First-principles data

Cd6S5Se (Cm) by DFT (PBE) → calculated VBM–CBM gap 1.03 eV
Föppl-structure LiO (112̄0) surface, t_film = 6.3 Å by HSE06@PBE → calculated VBM–CBM gap 4.42 eV [measured: bulk LiO (P63/mmc): optical gap 3.0 eV (powder, 295 K, UV/Vis diffuse reflectance)]
HfZrS2TeSe, sheet by hybrid DFT (HSE06) → calculated VBM–CBM gap 0.67 eV
monoclinic Ga₈Se₇S (Cm, #8), nanosheet, 1 monolayer by HSE06@PBE → calculated VBM–CBM gap 2.85 eV